1. geikielite (MgTiO3), R-3 order with 25% unlike pairs: HSE06 calculated electronic band gap 5.34 eV; vs lab value: MgTiO3 (geikielite, R-3): band gap = 3.7 eV
2. teepleite (Na2H4BO4Cl): DD-r2SCANH calculated direct band gap 9.334 eV
3. rhombohedral Au3 Bi1 Na2 Rb1 Sb1 (space group R3m, rhombohedral): HSE06 V/N 28.3 Å³ per atom
4. cubic Cu1 Ni1 Pd1 Pt1 (space group F-43m, cubic): AM05 calculated electronic band gap 0.00 eV
5. wurtzite MgSe: HSE06@PBE calculated direct band gap 3.560 eV; vs lab value: MgSe (zinc blende, F-43m): band gap = 4.05 eV (300 K)
6. rhombohedral ordered AuAl0.5Ga0.5O2 (space group R-3m, rhombohedral), on the lattice of Ag2AlGaO4: PBEsol single-crystal elastic constant C33 484.2 GPa, single-crystal elastic constant C44 31.45 GPa, ν (Hill average) 0.340, longitudinal wave velocity of the polycrystalline aggregate 5.256 km s⁻¹, transverse acoustic velocity vT in polycrystalline form 2.586 km s⁻¹, Debye temperature ΘD from the average sound velocity 383.7 K
7. triclinic Cr1 Ni2 S4 (space group P-1, triclinic): PBEsol (remark: not the ground state) total magnetic moment per atom 0.00 μB/atom
8. tetragonal Fe4 Ni1 Pd3 (space group I4/mmm, tetragonal), -0.8% biaxial strain in the (001) plane: PBEsol density of states within about 0.2 eV of the Fermi energy 0.637 states/eV per atom, near-EF spin polarization -49.13 %, maximum spin magnetic moment on a single atom 2.803 Bohr magnetons, strain energy 1.642 meV atom⁻¹, ⟨σ∥⟩ (tension positive) -2.362 GPa
9. tetragonal Cu1 In2 Y1 Zn1 (space group I4mm, tetragonal): LDA (remark: doubtful: it includes the strain energy of another functional's geometry) ΔEf -0.31 eV atom⁻¹
10. CaBNO5 (space group P3121): LAK CBM effective mass 1.41 m₀
11. Fe2CoPdNi4 (space group P4/mmm), on the lattice of Fe2PtPdNi4: HSE06 calculated electronic band gap 0.00 eV
12. orthorhombic ordered In0.75Ga0.25P (space group Amm2, orthorhombic), +2.25% biaxial strain in the (001) plane: r²SCAN calculated electronic band gap 0.78 eV; vs lab value: In0.75Ga0.25P (P63mc): band gap = 1.6 eV (nanostructure, 10 K, photoluminescence assigned to band-to-band emission)
13. ScInC3N6 (space group Cm), on the lattice of YScC3N6: PBEsol absorption edge at α = 10 μm⁻¹ 2.534 eV, power reflection coefficient at 589 nm 22.14 %, RI at 589 nm 2.763, absorption index k at 589 nm 0.188, RI at 193 nm 1.876, absorption index k at 193 nm 1.203
14. TiIrGa (space group P63/mmc): WC density of states within about 0.2 eV of the Fermi energy 0.603 states/eV per atom
15. rhombohedral Br2 I1 K1 (space group R-3m, rhombohedral): PET-OMat-S (machine-learned potential) minimum optical phonon frequency ω_min at the Γ point (imaginary modes negative) 43.86 1/cm
16. triclinic C6H8O4 (space group P1, triclinic), at 2 GPa: HSE06+D3 V/N 8.0 Å³ per atom; vs lab value: C6H8O4 (P1) at ambient pressure: volume = 9.21 Å³/atom (293 K, diffraction)
17. orthorhombic Cr1 N2 W1 (space group Pmm2, orthorhombic), +0.8% biaxial strain in the (001) plane: r²SCAN V/N 9.3 Å³ per atom
18. trigonal ordered In0.5Al0.5BP2 (space group P3m1, trigonal): rVV10 density of states within about 0.2 eV of the Fermi energy 0.108 states/eV per atom
19. trigonal Hg3 Pb1 S1 Se3 (space group P3m1, trigonal), -4.5% biaxial strain in the (0001) plane: PET-MAD-S 1.6+D3(BJ) (machine-learned potential) strain energy 26.32 meV atom⁻¹, ⟨σ∥⟩ (tension positive) -3.080 GPa
20. VSnTaS6 (space group Cm): r2SCAN+D3(BJ) mean distance between the tantalum site and the 6 closest atoms 2.463 Å
21. Ta2CrCo (space group P4/mmm): HSE06 ΔEf 0.23 eV atom⁻¹
22. Ti6TeS (space group Pm): MS1 (remark: doubtful: it includes the strain energy of another functional's geometry) ΔEf -0.58 eV atom⁻¹
23. tetragonal Bi1 Cu1 Fe1 (space group P4/nmm, tetragonal), +0.8% uniaxial strain along [001]: r²SCAN V/N 17.6 Å³ per atom
24. TlAg2AuS2 (space group C2/c): r2SCANh calculated electronic band gap 1.57 eV